Calculated properties

GFN1-xTB (tight binding) gives InGaP$_{2}$ (space group #156) ((1+1) SL) a Debye temperature from elastic wave velocities of 320.5 K.
PET-OMat-S (machine-learned potential) gives Ti$_{2}$Mn (space group #139) a volume of 14.6 Å³ per atom.
r2SCAN-L predicts that Y5B (space group R-3m) has a density of states N(E) averaged over approximately E$_{F}$ ± 0.4 eV of 1.551 states/eV per atom.
SevenNet-0 (machine-learned potential) predicts that WPt (space group Pmma) has a bulk modulus K of 320 GPa.
TPSS predicts that CaFe$_{2}$Ni$_{3}$ (space group #191) has a calculated E$_{gap}$ of 0.00 eV.
HSE06 predicts that Hf4Os2Al3In3 (space group P-6m2) (1 + 1 superlattice) has a volume of 18.3 Å³ per atom.
PBEsol gives Pd2Pt2NiCu3 (space group P4mm) (1 + 1 superlattice) a density of states N(E) averaged over approximately E$_{F}$ ± 0.4 eV of 0.991 states/eV per atom, a spin polarisation of the electronic states near the Fermi level of -20.07 %, a maximum local spin moment of 0.785 μB, a magnetocrystalline anisotropy energy E$_{MCA}$ (positive favors an easy axis) of -0.085 meV/atom, a magnetocrystalline anisotropy energy density (positive for an easy axis) of -1.042 MJ/m³ and a μ$_{orb}$ of the most magnetic element of 0.048 μB.
r2SCAN gives Ti4Ni3Pt3 (space group Amm2) (1 + 1 superlattice) a density of states N(E) averaged over approximately E$_{F}$ ± 0.4 eV of 0.653 states/eV per atom.
HSE06 gives FeCoZnSi (space group #123) ((1+1) SL) (remark: doubtful: it includes the strain energy of another functional's geometry) a heat of formation of 0.13 eV atom⁻¹.
HISS gives TaCoMo (space group P-4m2) (2 + 2 superlattice) a density of states N(E) averaged over approximately E$_{F}$ ± 0.4 eV of 0.668 states/eV per atom.
HISS predicts that a 2D sheet of NiO$_{2}$ (parallel-stacked bilayer with O directly above non-interfacial O) has an electron affinity of 6.90 eV.
SOGGA predicts that Ba$_{2}$CuAgSb$_{2}$ (space group #187) ((1+1) SL) has a bulk modulus K of 49 GPa.
PBEsol+DMFT predicts that TiAg (space group #51) has a max. long-lived d moment (PM state) of 0.673 μB, a largest instantaneous d-shell magnetic moment of 1.799 μB and a quasiparticle mass enhancement 1/Z of 1.655.
HISS predicts that TaNbS$_{4}$ (space group #164) ((4+4) SL) has a density of states N(E) averaged over approximately E$_{F}$ ± 0.4 eV of 0.564 states/eV per atom.
rev-vdW-DF2 predicts that Sn$_{2}$Bi$_{2}$Te$_{3}$Se$_{3}$ (space group #2) ((2+2) SL) has a calculated E$_{gap}$ of 0.00 eV.
PBEsol predicts that Ti$_{4}$GeB$_{2}$P (space group #187) has a density of states N(E) averaged over approximately E$_{F}$ ± 0.4 eV of 0.469 states/eV per atom.
MACE-MPA-0 (machine-learned potential) gives Sc$_{4}$Ir$_{2}$CoNi (space group #166) ((1+1) SL) a bulk modulus K of 140 GPa.
MACE-MPA-0 (machine-learned potential) gives VB (space group #62) a volume of 9.1 Å³ per atom. In the lab, VB (Cmcm) shows a volume of 9.43 Å³/atom (diffraction).
PBEsol predicts that WMoRuRh (space group P4mm) (3 + 3 superlattice) has a volume of 14.4 Å³ per atom.
r2SCAN gives TaWCo$_{8}$Cu$_{2}$ (space group #115) ((2+2) SL) a magnetic moment per atom of 0.91 μB per atom.
SOGGA11 predicts that Pd4Ag2ZnHg (space group Pmmm) (3 + 3 superlattice) has a volume of 16.6 Å³ per atom.
r2SCAN gives CaLaTeSe (space group #99) ((4+4) SL) a density of 5.236 g cm⁻³, a nearest-neighbor distance averaged over all atoms of 3.048 Å, a unit-cell parameter a of 4.421 Å, a unit cell dimension c of 25.03 Å, a Se–neighbour distance averaged over the 6 closest atoms of 3.086 Å and a Te–neighbour distance averaged over the 6 closest atoms of 3.169 Å.
r2SCAN gives Fe$_{4}$Pt$_{6}$CoNi (space group #123) ((1+1) SL) a magnetic moment per atom of 1.49 μB per atom.
PET-OMAD-S (machine-learned potential) predicts that MgLa$_{2}$CN (space group #67) ((2+2) SL) has a heat of formation of -0.42 eV atom⁻¹.
r2SCAN+rVV10 predicts that GeIBr (space group P3m1) (1 + 1 superlattice) has a density of 4.800 g cm⁻³, a nearest-neighbor distance averaged over all atoms of 2.886 Å, a unit-cell parameter a of 4.119 Å, a unit cell dimension c of 6.581 Å, an I–neighbour distance averaged over the 3 closest atoms of 2.977 Å and a Br–neighbour distance averaged over the 3 closest atoms of 2.840 Å.
r2SCAN predicts that La$_{2}$TaNbO$_{8}$ (space group #8) ((2+2) SL) has a heat of formation of -3.51 eV atom⁻¹.
PET-MAD-S 1.6 (machine-learned potential) predicts that MoPt$_{2}$ (space group #71) has a volume of 15.1 Å³ per atom. In experiments on MoPt2 (Immm), the volume is 14.77 Å³/atom (diffraction).
r2SCAN gives Sr$_{2}$Li$_{2}$BiSbTe$_{6}$ (space group #2) ((2+2) SL) a heat of formation of -1.00 eV atom⁻¹.
r2SCAN-L predicts that Re2AlGaSi2 (space group P4mm) (1 + 1 superlattice) has an average electron effective mass of 0.54 m_0.
PET-OMat-S (machine-learned potential) gives ZnCrN2 (space group P63mc) a bulk modulus K of 248 GPa.
LDA predicts that ScAlTe$_{2}$ (space group #187) ((2+2) SL) has a density of states N(E) averaged over approximately E$_{F}$ ± 0.4 eV of 0.488 states/eV per atom.
PBEsol predicts that Ba$_{2}$PtCuBiSb (space group #187) ((1+1) SL) has a heat of formation of -0.75 eV atom⁻¹.